First-principles data

Co8Al (I4/mmm) (double counting: fixed, bands: r2scan, kelvin: 600) was studied in r2SCAN+DMFT at 600 K with a fixed double counting, paramagnetic, where its DMFT-calculated electronic gap of the paramagnet equals 0.0 eV, its maximum persistent local magnetic moment along one axis in the paramagnetic state (DMFT) equals 0.56 μ_B and its highest DMFT-calculated instantaneous local moment along the quantization axis equals 1.52 μ_B.

Within PBEsol+DMFT at 600 K with a fixed double counting, paramagnetic, Mn6OsTc (Amm2) (double counting: fixed, kelvin: 600) is found to have a DMFT-calculated electronic gap of the paramagnet of 0.0 eV, a maximum persistent local magnetic moment along one axis in the paramagnetic state (DMFT) of 3.00 μ_B and a highest DMFT-calculated instantaneous local moment along the quantization axis of 3.36 μ_B.

LaN2Ti (P4/nmm) (double counting: fixed, bands: pbesol, kelvin: 600) was studied in PBEsol+DMFT at 600 K with a fixed double counting, paramagnetic, where its DMFT-calculated electronic gap of the paramagnet equals 0.0 eV, its effective mass enhancement from dynamical mean-field theory equals 1.05, its DMFT electronic specific heat coefficient per formula unit equals 3.3 mJ/(mol K²), its maximum persistent local magnetic moment along one axis in the paramagnetic state (DMFT) equals 0.07 μ_B and its highest DMFT-calculated instantaneous local moment along the quantization axis equals 1.39 μ_B.

AsCo3Hf2 (P63/mmc) (double counting: fixed, bands: pbesol, kelvin: 600) was studied in PBEsol+DMFT at 600 K with a fixed double counting, paramagnetic, where its DMFT-calculated electronic gap of the paramagnet equals 0.0 eV, its effective mass enhancement from dynamical mean-field theory equals 1.25, its DMFT electronic specific heat coefficient per formula unit equals 9.6 mJ/(mol K²), its maximum persistent local magnetic moment along one axis in the paramagnetic state (DMFT) equals 0.13 μ_B and its highest DMFT-calculated instantaneous local moment along the quantization axis equals 1.44 μ_B.

Within r2SCAN+DMFT at 600 K with a fixed double counting, paramagnetic, TiTaC2 (R-3m) is found to have a DMFT-calculated electronic gap of the paramagnet of 0.0 eV, an effective mass enhancement from dynamical mean-field theory of 1.00, a DMFT electronic specific heat coefficient per formula unit of 2.8 mJ/(mol K²), a highest DMFT-calculated instantaneous local moment along the quantization axis of 1.48 μ_B and a maximum persistent local magnetic moment along one axis in the paramagnetic state (DMFT) of 0.00 μ_B.

Co6GeW (Fm-3m) (double counting: fixed, bands: r2scan, kelvin: 600) was studied in r2SCAN+DMFT at 600 K with a fixed double counting, paramagnetic, where its DMFT-calculated electronic gap of the paramagnet equals 0.0 eV, its effective mass enhancement from dynamical mean-field theory equals 1.47, its DMFT electronic specific heat coefficient per formula unit equals 21.7 mJ/(mol K²), its maximum persistent local magnetic moment along one axis in the paramagnetic state (DMFT) equals 0.21 μ_B and its highest DMFT-calculated instantaneous local moment along the quantization axis equals 1.43 μ_B.

CrMn2Co3B3 (Pmma) (double counting: fixed, bands: r2scan, kelvin: 600) was studied in r2SCAN+DMFT at 600 K with a fixed double counting, paramagnetic, where its DMFT-calculated electronic gap of the paramagnet equals 0.0 eV and its equal-time local moment from DMFT equals 2.51 μ_B.

Sc2V2SnGe (I4mm) (double counting: fixed, bands: pbesol, kelvin: 600) was studied in PBEsol+DMFT at 600 K with a fixed double counting, paramagnetic, where its DMFT-calculated electronic gap of the paramagnet equals 0.0 eV, its effective mass enhancement from dynamical mean-field theory equals 1.22, its DMFT electronic specific heat coefficient per formula unit equals 23.5 mJ/(mol K²), its maximum persistent local magnetic moment along one axis in the paramagnetic state (DMFT) equals 0.46 μ_B and its highest DMFT-calculated instantaneous local moment along the quantization axis equals 1.97 μ_B.

Pd4Sb4ScV2 (I-42m) (double counting: fixed, bands: pbesol, kelvin: 600) was studied in PBEsol+DMFT at 600 K with a fixed double counting, paramagnetic, where its DMFT-calculated electronic gap of the paramagnet equals 0.0 eV, its effective mass enhancement from dynamical mean-field theory equals 2.12, its DMFT electronic specific heat coefficient per formula unit equals 58.2 mJ/(mol K²), its maximum persistent local magnetic moment along one axis in the paramagnetic state (DMFT) equals 1.29 μ_B and its highest DMFT-calculated instantaneous local moment along the quantization axis equals 2.35 μ_B.

Within PBEsol+DMFT at 600 K with J = 0.35 eV and a fixed double counting, paramagnetic, CrH2 (I4/mmm) (j: 0.35, double counting: fixed, bands: pbesol, kelvin: 600) is found to have a DMFT-calculated electronic gap of the paramagnet of 0.0 eV, an effective mass enhancement from dynamical mean-field theory of 1.56, a DMFT electronic specific heat coefficient per formula unit of 9.9 mJ/(mol K²), a maximum persistent local magnetic moment along one axis in the paramagnetic state (DMFT) of 0.57 μ_B and a highest DMFT-calculated instantaneous local moment along the quantization axis of 1.89 μ_B.

Co5La4Ru (C2/m) (double counting: fixed, bands: r2scan, kelvin: 600) was studied in r2SCAN+DMFT at 600 K with a fixed double counting, paramagnetic, where its DMFT-calculated electronic gap of the paramagnet equals 0.0 eV, its maximum persistent local magnetic moment along one axis in the paramagnetic state (DMFT) equals 0.54 μ_B and its highest DMFT-calculated instantaneous local moment along the quantization axis equals 1.51 μ_B.

NaMn4N4 (I4/m) (double counting: fixed, bands: r2scan, kelvin: 600) was studied in r2SCAN+DMFT at 600 K with a fixed double counting, paramagnetic, where its DMFT-calculated electronic gap of the paramagnet equals 0.0 eV, its maximum persistent local magnetic moment along one axis in the paramagnetic state (DMFT) equals 1.49 μ_B and its highest DMFT-calculated instantaneous local moment along the quantization axis equals 2.49 μ_B.

Co8In5Rh2Ti5 (I4/mmm) was studied in r2SCAN+DMFT at 600 K with a fixed double counting, paramagnetic, where its DMFT-calculated electronic gap of the paramagnet equals 0.0 eV and its highest DMFT-calculated instantaneous local moment along the quantization axis equals 1.56 μ_B.

Within r2SCAN+DMFT at 600 K with a fixed double counting, paramagnetic, Sc3Co4Pd2In2Sn (Immm) (double counting: fixed, bands: r2scan, kelvin: 600) is found to have a DMFT-calculated electronic gap of the paramagnet of 0.0 eV, a maximum persistent local magnetic moment along one axis in the paramagnetic state (DMFT) of 0.62 μ_B and a highest DMFT-calculated instantaneous local moment along the quantization axis of 1.49 μ_B.

Within PBEsol+DMFT at 600 K with a fixed double counting, paramagnetic, CoPdSi (P-62m) (double counting: fixed, bands: pbesol, kelvin: 600) is found to have a DMFT-calculated electronic gap of the paramagnet of 0.0 eV, an effective mass enhancement from dynamical mean-field theory of 1.70, a DMFT electronic specific heat coefficient per formula unit of 14.6 mJ/(mol K²), a maximum persistent local magnetic moment along one axis in the paramagnetic state (DMFT) of 0.49 μ_B and a highest DMFT-calculated instantaneous local moment along the quantization axis of 1.40 μ_B.

Mn4TiZr (P63mc) (double counting: fixed, bands: r2scan, kelvin: 600) was studied in r2SCAN+DMFT at 600 K with a fixed double counting, paramagnetic, where its DMFT-calculated electronic gap of the paramagnet equals 0.0 eV, its effective mass enhancement from dynamical mean-field theory equals 1.41, its DMFT electronic specific heat coefficient per formula unit equals 24.4 mJ/(mol K²), its maximum persistent local magnetic moment along one axis in the paramagnetic state (DMFT) equals 0.47 μ_B and its highest DMFT-calculated instantaneous local moment along the quantization axis equals 2.03 μ_B.

Within r2SCAN+DMFT at 600 K with a fixed double counting, paramagnetic, CGeMn3 (Cmcm) (double counting: fixed, bands: r2scan, kelvin: 600) is found to have a DMFT-calculated electronic gap of the paramagnet of 0.0 eV, a DMFT persistent local moment of 2.45 μ_B and an equal-time local moment from DMFT of 2.92 μ_B.

CoN (F-43m) (double counting: fixed, bands: pbesol, kelvin: 600) was studied in PBEsol+DMFT at 600 K with a fixed double counting, paramagnetic, where its DMFT-calculated electronic gap of the paramagnet equals 0.0 eV, its effective mass enhancement from dynamical mean-field theory equals 1.42, its DMFT electronic specific heat coefficient per formula unit equals 5.0 mJ/(mol K²), its maximum persistent local magnetic moment along one axis in the paramagnetic state (DMFT) equals 0.26 μ_B and its highest DMFT-calculated instantaneous local moment along the quantization axis equals 1.63 μ_B.

Within r2SCAN+DMFT at 600 K with a fixed double counting, paramagnetic, O23Sr8V8 (I4/mmm) (double counting: fixed, bands: r2scan, kelvin: 600) is found to have a DMFT-calculated electronic gap of the paramagnet of 0.0 eV, a maximum persistent local magnetic moment along one axis in the paramagnetic state (DMFT) of 0.65 μ_B and a highest DMFT-calculated instantaneous local moment along the quantization axis of 1.70 μ_B.

Within PBEsol+DMFT at 600 K with a fixed double counting, paramagnetic, Fe8HfNb3 (P3m1) (double counting: fixed, bands: pbesol, kelvin: 600) is found to have a DMFT-calculated electronic gap of the paramagnet of 0.0 eV, an effective mass enhancement from dynamical mean-field theory of 1.94, a DMFT electronic specific heat coefficient per formula unit of 93.4 mJ/(mol K²), a maximum persistent local magnetic moment along one axis in the paramagnetic state (DMFT) of 0.84 μ_B and a highest DMFT-calculated instantaneous local moment along the quantization axis of 2.01 μ_B.

Within r2SCAN+DMFT at 600 K with a fixed double counting, paramagnetic, Pd5V (Cmmm) (double counting: fixed, bands: r2scan, kelvin: 600) is found to have a DMFT-calculated electronic gap of the paramagnet of 0.0 eV.

Within PBEsol+DMFT at 600 K with a fixed double counting, paramagnetic, NiPd2 (Immm) (double counting: fixed, bands: pbesol, kelvin: 600) is found to have a DMFT-calculated electronic gap of the paramagnet of 0.0 eV, an effective mass enhancement from dynamical mean-field theory of 1.90, a DMFT electronic specific heat coefficient per formula unit of 33.7 mJ/(mol K²), a maximum persistent local magnetic moment along one axis in the paramagnetic state (DMFT) of 0.70 μ_B and a highest DMFT-calculated instantaneous local moment along the quantization axis of 1.07 μ_B.

Within PBEsol+DMFT at 600 K with a fixed double counting, paramagnetic, FeNbTe (F-43m) (double counting: fixed, bands: pbesol, kelvin: 600) is found to have a DMFT-calculated electronic gap of the paramagnet of 0.0 eV, an effective mass enhancement from dynamical mean-field theory of 1.25, a DMFT electronic specific heat coefficient per formula unit of 17.6 mJ/(mol K²), a maximum persistent local magnetic moment along one axis in the paramagnetic state (DMFT) of 0.28 μ_B and a highest DMFT-calculated instantaneous local moment along the quantization axis of 1.74 μ_B.

Within PBEsol+DMFT at 600 K with a fixed double counting, paramagnetic, FeGe4La2 (Amm2) (double counting: fixed, kelvin: 600) is found to have a DMFT-calculated electronic gap of the paramagnet of 0.0 eV, an effective mass enhancement from dynamical mean-field theory of 1.70, a DMFT electronic specific heat coefficient per formula unit of 31.8 mJ/(mol K²), a maximum persistent local magnetic moment along one axis in the paramagnetic state (DMFT) of 1.00 μ_B and a highest DMFT-calculated instantaneous local moment along the quantization axis of 1.91 μ_B.

MnNb2W6 (P-3m1) (double counting: fixed, bands: r2scan, kelvin: 600) was studied in r2SCAN+DMFT at 600 K with a fixed double counting, paramagnetic, where its DMFT-calculated electronic gap of the paramagnet equals 0.0 eV, its effective mass enhancement from dynamical mean-field theory equals 1.10, its DMFT electronic specific heat coefficient per formula unit equals 9.8 mJ/(mol K²), its maximum persistent local magnetic moment along one axis in the paramagnetic state (DMFT) equals 0.21 μ_B and its highest DMFT-calculated instantaneous local moment along the quantization axis equals 2.00 μ_B.

Within PBEsol+DMFT at 600 K with a fixed double counting, paramagnetic, Fe3K (R-3m) is found to have a DMFT-calculated electronic gap of the paramagnet of 0.0 eV, a highest DMFT-calculated instantaneous local moment along the quantization axis of 2.58 μ_B and a maximum persistent local magnetic moment along one axis in the paramagnetic state (DMFT) of 2.20 μ_B.

CoPd11Ti4 (Amm2) (double counting: fixed, bands: pbesol, kelvin: 600) was studied in PBEsol+DMFT at 600 K with a fixed double counting, paramagnetic, where its DMFT-calculated electronic gap of the paramagnet equals 0.0 eV, its effective mass enhancement from dynamical mean-field theory equals 1.31, its DMFT electronic specific heat coefficient per formula unit equals 9.7 mJ/(mol K²), its maximum persistent local magnetic moment along one axis in the paramagnetic state (DMFT) equals 0.37 μ_B and its highest DMFT-calculated instantaneous local moment along the quantization axis equals 1.61 μ_B.

GaHfMn3Nb (P63mc) (double counting: fixed, bands: r2scan, kelvin: 600) was studied in r2SCAN+DMFT at 600 K with a fixed double counting, paramagnetic, where its DMFT-calculated electronic gap of the paramagnet equals 0.0 eV, its maximum persistent local magnetic moment along one axis in the paramagnetic state (DMFT) equals 1.01 μ_B and its highest DMFT-calculated instantaneous local moment along the quantization axis equals 2.28 μ_B.

Within r2SCAN+DMFT at 600 K with a fixed double counting, paramagnetic, NiAs-type NiS (double counting: fixed, bands: r2scan, kelvin: 600) is found to have a DMFT-calculated electronic gap of the paramagnet of 0.0 eV, a maximum persistent local magnetic moment along one axis in the paramagnetic state (DMFT) of 0.23 μ_B and a highest DMFT-calculated instantaneous local moment along the quantization axis of 1.10 μ_B. In experiments on NiS (hexagonal NiAs-type, low-temperature phase, P63/mmc), the band gap is 0.15 eV (single crystal, optical reflectivity).

Within r2SCAN+DMFT at 600 K with a fixed double counting, paramagnetic, Al3FeRh2 (P4/mmm) (double counting: fixed, bands: r2scan, kelvin: 600) is found to have a DMFT-calculated electronic gap of the paramagnet of 0.0 eV, a maximum persistent local magnetic moment along one axis in the paramagnetic state (DMFT) of 0.53 μ_B and a highest DMFT-calculated instantaneous local moment along the quantization axis of 1.68 μ_B.

Within r2SCAN+DMFT at 300 K with a fixed double counting, paramagnetic, Li5NbP3 (Imm2) (double counting: fixed, bands: r2scan, kelvin: 300) is found to have a DMFT-calculated electronic gap of the paramagnet of 0.0 eV, an effective mass enhancement from dynamical mean-field theory of 1.50, a DMFT electronic specific heat coefficient per formula unit of 14.1 mJ/(mol K²), a maximum persistent local magnetic moment along one axis in the paramagnetic state (DMFT) of 0.29 μ_B and a highest DMFT-calculated instantaneous local moment along the quantization axis of 1.74 μ_B.

Within r2SCAN+DMFT at 600 K with a fixed double counting, paramagnetic, Ti24CrAl7 (P-6m2) (double counting: fixed, bands: r2scan, kelvin: 600) is found to have a DMFT-calculated electronic gap of the paramagnet of 0.0 eV, an effective mass enhancement from dynamical mean-field theory of 1.29, a DMFT electronic specific heat coefficient per formula unit of 55.4 mJ/(mol K²), a maximum persistent local magnetic moment along one axis in the paramagnetic state (DMFT) of 1.26 μ_B and a highest DMFT-calculated instantaneous local moment along the quantization axis of 2.53 μ_B.